Simulation summary

[PET-OMat-S (machine-learned potential)] monoclinic RuFe6 (C2/m, no. 12), [010] axis strained uniaxially by +3%: cell volume per atom = 12.2 Å3/atom
[PBEsol] ZrSnS2Se2, sheet, +2% uniaxial strain along a shortest lattice vector: elastic strain energy = 3.098 meV/atom, uniaxial membrane stress (negative in compression) = 1.247 N/m
[optB88-vdW] CdSb (P4/mmm), on the lattice of InSb: DOS within ~0.2 eV of E_F = 0.489 states/eV per atom
[PW91+U] trigonal HgMnSeTe (P3m1, no. 156): highest spin magnetic moment among all atomic sites = 4.587 Bohr magnetons
[r²SCAN] rhombohedral GaP (gallium monophosphide) (R-3m, no. 166): energy relative to zinc blende = 150.0 meV/atom
[r²SCAN] tetragonal Co3Pt2Si10 (I4/mmm, no. 139), (100) in-plane biaxial strain of -1.5%: unit-cell parameter c = 28.26 Å, crystal density = 6.952 g/cm3, mean nearest-neighbor separation = 2.307 Å, minimum first-shell distance around Co = 2.266 Å, longest Co bond length in the first coordination shell = 2.329 Å, ε_⊥ (normal to the (100) plane) = 1.353 %
[rev-vdW-DF2] hexagonal MoReTe4 (P-6m2, no. 187): crystal density = 8.585 g/cm3, mean nearest-neighbor separation = 2.718 Å, unit-cell edge length a = 3.593 Å, unit-cell parameter c = 13.71 Å, average nearest-neighbor distance at the 3-coordinate Te site = 2.718 Å
[PBEsol] trigonal ordered HgS0.5Se0.25Te0.25 (P3m1, no. 156), using the Cd4S2SeTe cell parameters: mean nearest-neighbor separation = 2.578 Å, average nearest-neighbor distance at the 4-coordinate Hg site = 2.630 Å
[PBE] monoclinic ordered Ge0.5Si0.5O2 (C2, no. 5): formation energy per atom = -2.21 eV atom⁻¹
[WC] hexagonal CoAg2Cu (P-6m2, no. 187), under biaxial strain of +1% in the (0001) plane, other dimensions fixed: net magnetization = 0.46 Bohr magnetons per atom
[vdW-DF-cx] HgZn2Se3 (Immm): DOS within ~0.2 eV of E_F = 0.382 states/eV per atom
[PBE] monoclinic La2ScLuO6 (Pm, no. 6), [001] axis strained uniaxially by -1%: cell volume per atom = 14.7 Å3/atom
[r²SCAN] tetragonal Ba2YCu3O8 (P4/mmm, no. 123), (100) in-plane biaxial strain of +0.75%: unit-cell parameter c = 11.52 Å, crystal density = 6.511 g/cm3, mean nearest-neighbor separation = 2.106 Å, minimum first-shell distance around Cu = 1.930 Å, longest Cu bond length in the first coordination shell = 2.013 Å, ε_⊥ (normal to the (100) plane) = -0.696 %
[PET-OMat-S (machine-learned potential)] HfNiGe (F-43m), on the lattice of HfNiSn: longitudinal sound velocity v_l (polycrystalline) = 4.225 km s⁻¹, transverse acoustic velocity v_T in polycrystalline form = 2.603 km s⁻¹, Debye temperature from elastic wave velocities = 320.8 K
[PET-OMAD-S (machine-learned potential)] trigonal AgCuCl2 (P3m1, no. 156), P = 2 GPa (remark: without LO-TO splitting): ω_max(Γ) = 297 1/cm
[GFN1-xTB (tight binding)] orthorhombic In6P5As (C222, no. 21) (remark: without LO-TO splitting): ω_max(Γ) = 343 1/cm
[PBEsol] wurtzite indium mononitride, under biaxial strain of +2.4% in the (0001) plane, other dimensions fixed: lowest optical phonon frequency at Γ (imaginary shown as negative) = 81.46 1/cm
[PBE] monoclinic Pt2PdRuSi4 (Pm, no. 6): crystal density = 9.905 g/cm3, mean nearest-neighbor separation = 2.432 Å, unit-cell edge length a = 5.514 Å, unit cell dimension b = 3.511 Å, unit-cell parameter c = 6.148 Å, angle between the a and c axes of the conventional cell = 90.53 deg
[PBEsol] orthorhombic ordered Ga0.5Al0.5P (Pmc2_1, no. 26), +2.4% strain along [001], no Poisson relaxation: mean nearest-neighbor separation = 2.371 Å, minimum first-shell distance around P = 2.369 Å, longest P bond length in the first coordination shell = 2.410 Å
[LDA] trigonal Cu2CdSnO4 (P-3m1, no. 164), (0001) in-plane biaxial strain of +0.75% (remark: doubtful: the average over energy may be far from the value at the Fermi level itself, and can even change the other way): DOS within ~0.2 eV of E_F = 0.482 states/eV per atom
[PBE] rhombohedral ordered K0.5Li0.5NbO3 (R3, no. 146), (0001) in-plane biaxial strain of -2%: cell volume per atom = 15.2 Å3/atom
[r²SCAN] orthorhombic Au2Cu2In3Sn (Pmm2, no. 25), (010) in-plane biaxial strain of +2%: cell volume per atom = 19.8 Å3/atom
[r²SCAN] NaTl-type lithium aluminide: lowest optical phonon frequency at Γ (imaginary shown as negative) = 274.4 1/cm
[GFN1-xTB (tight binding)] AlB3N4 (Pm), +1% uniaxial strain along [100]: cell volume per atom = 8.1 Å3/atom
[GW (G0W0 from PBE)] zinc blende Si0.5Ge0.5: theoretical minimum direct band gap = 2.873 eV
[PBE+U] Cs2V2OF10 (P2/c): formation energy per atom = -2.99 eV atom⁻¹
[PET-OMAD-S (machine-learned potential)] hexagonal Al3Sn (P6_3/mmc, no. 194): Hill shear modulus = 7.91 GPa, Hill-averaged Young's modulus = 22.77 GPa, elastic modulus C11 = 75.75 GPa, elastic modulus C12 = 59.17 GPa, elastic modulus C13 = 52.90 GPa, elastic modulus C33 = 90.70 GPa
[PBE] L12 Cu3Au (Pm-3m): formation energy per atom = -0.05 eV atom⁻¹ [experiment: formation enthalpy = -28.45 kJ/mol (quoted from Orr)]
[LDA] BaSrTi2O6 (P4/mmm), +1.5% biaxial strain in the (001) plane, other dimensions held: theoretical electronic band gap = 1.67 eV [experiment: Ba0.5Sr0.5TiO3 (alloy, Pm-3m): optical gap = 3.96 eV (film)]
[PBE] orthorhombic ordered W0.75Mo0.25Te2 (Pmm2, no. 25), (010) in-plane biaxial strain of -1.5%: harmonic average of the effective mass of holes over crystal directions = 0.540 m_e
[LDA+U] orthorhombic W2TiVO8 (Immm, no. 71) (remark: not the ground state): theoretical electronic band gap = 0.00 eV
[PBE+D3(BJ)] BiSb3Se3Te3, sheet, +3% uniaxial strain in its plane, at right angles to a shortest lattice vector, other dimensions held: theoretical electronic band gap = 0.70 eV